- MgAl$_2$HfO$_6$ (space group Pmma, #51), Pmma order with 67% unlike pairs: PBE formation energy per atom -3.00 eV/atom
- HgPbO$_3$ (space group R32, #155), -2% biaxial strain in the (0001) plane: LAK (remark: doubtful) DOS within ~0.2 eV of E$_F$ 0.086 states/eV per atom
- Sr$_2$TiNbO$_6$ (space group I4/m, #87): r2SCAN+rVV10 (remark: doubtful: it includes the strain energy of another functional's geometry) formation energy per atom -3.41 eV/atom
- BaPbSn$_2$O$_6$ (space group P4/mmm, #123): LDA CBM effective mass 0.23 m_0
- AuSbMo$_2$O$_8$ (space group P2, #3): PBEsol density 6.806 g/cm³, ⟨d$_{NN}$⟩ 1.876 Å, lattice parameter along the a axis 5.050 Å, cell parameter along the b axis 5.723 Å, c 5.390 Å, lattice angle β of the conventional cell 90.16 °
- LuScTa$_2$O$_8$ (space group C2, #5), -3% biaxial strain in the (001) plane: MACE-MPA-0 (machine-learned potential) energy relative to the unstrained structure 16.84 meV atom⁻¹, average in-plane stress (σ$_{xx}$ + σ$_{yy}$)/2 (tensile > 0) -8.046 GPa
- GeSi$_2$O$_6$ (space group C222, #21), +0.75% biaxial strain in the (001) plane: HSE06@PBE calculated direct band gap 6.458 eV
- Pb$_5$SSe$_4$ (space group I4/mmm, #139), -2.25% biaxial strain in the (110) plane: PBEsol lattice parameter along the a axis 4.249 Å, c 29.63 Å, density 8.593 g/cm³, ⟨d$_{NN}$⟩ 2.940 Å, shortest center-to-vertex distance in the Pb coordination polyhedron 2.890 Å, longest Pb bond length in the first coordination shell 3.045 Å
- TiNiSi (space group P$\bar{6}$2m, #189), on the lattice of TiNiGa: PBEsol DOS within ~0.2 eV of E$_F$ 0.910 states/eV per atom
- δ′-NbN (space group P63/mmc): PBEsol (remark: without LO-TO splitting) highest Γ-point phonon frequency 661 1/cm
- Zn3GeO4 (space group R3m), +1% biaxial strain in the (0001) plane: rev-vdW-DF2 (remark: doubtful: the gap is so narrow that the bands may be crossed or inverted) calculated direct band gap 0.668 eV
- Mo$_2$Ti$_2$Si$_3$Ge (space group Pm, #6), +1% biaxial strain in the (001) plane: PBEsol longest Ge bond length in the first coordination shell 3.092 Å, out-of-plane strain normal to (001) -1.015 %
- monoclinic disilver telluride, +0.75% biaxial strain in the (001) plane: LDA DOS within ~0.4 eV of E$_F$ 0.152 states/eV per atom
- pyrite-type platinum diantimonide (space group Pa$\bar{3}$, #205): r²SCAN formation energy per atom -0.53 eV/atom [measured: formation enthalpy = -159.6 kJ/mol (powder, high-temperature direct synthesis calorimetry)]
- alpha-germanium(II) sulfide: rev-vdW-DF2 calculated direct band gap 1.145 eV [measured: smallest direct gap = 1.7 eV (single crystal, 20 K, photoreflectance)]
- NiCu5 (space group R-3m), on the lattice of PtCu5: rev-vdW-DF2 DOS within ~0.2 eV of E$_F$ 0.538 states/eV per atom
- In$_2$GaP$_3$ (space group Imm2, #44), +1.6% uniaxial strain along [010]: PET-OMAD-S (machine-learned potential) energy relative to the unstrained structure 1.688 meV atom⁻¹, uniaxial stress (tension positive) 1.429 GPa
- WReS$_4$ (space group P$\bar{6}$m2, #187): r²SCAN magnetization M 0.16 μ_B/atom
- Bi$_4$Sn (space group I4/mmm, #139): MACE-MPA-0 (machine-learned potential) formation energy per atom 0.09 eV/atom
- ScTaO4 (space group P-4m2), on the lattice of YTaO4: r²SCAN calculated bandgap 3.08 eV
- La$_2$YAlO$_6$ (space group Fm$\bar{3}$m, #225): PBEsol cell volume per atom 12.8 A^3/atom
- Ba$_2$SrTi$_3$O$_9$ (space group Cmmm, #65), +2% biaxial strain in the (001) plane: PBEsol cell volume per atom 12.6 A^3/atom
- Zn$_2$ScAl$_3$O$_8$ (space group Cm, #8): PBE CBM effective mass 0.37 m_0
- ZrSnO$_4$ (space group Pmn2$_1$, #31): PBE (remark: doubtful) formation energy per atom -2.53 eV/atom
- Ta2Si4C5 (space group R-3m), at 1.5 GPa: rVV10 DOS within ~0.4 eV of E$_F$ 0.182 states/eV per atom
- BiYO$_2$Te (space group I4mm, #107): HSE06 calculated direct band gap 2.375 eV
- PdAgAl$_4$ (space group R$\bar{3}$m, #166), at 7.5 GPa: PET-MAD-S 1.6 (machine-learned potential) cell volume per atom 16.8 A^3/atom
- tungsten(IV) sulfide, atomically thin sheet, +3% biaxial strain in its plane: MS2 VBM depth below vacuum 5.68 eV
- beta-ZrPt: WC DOS within ~0.2 eV of E$_F$ 0.986 states/eV per atom, average band velocity magnitude at E$_F$ 5.708 10⁵ m/s
- In$_3$NPAs (space group Cm, #8): PBEsol cell volume per atom 22.6 A^3/atom
- CoNi$_3$Si$_8$ (space group P4/mmm, #123), +1.12% shear strain between [110] and [001]: PBEsol DOS within ~0.4 eV of E$_F$ 0.182 states/eV per atom, energy relative to the unstrained structure 0.541 meV atom⁻¹, shear component of the stress tensor 1.218 GPa
- MnTe (space group P63/mmc): revTPSS magnetization M 1.09 μ_B/atom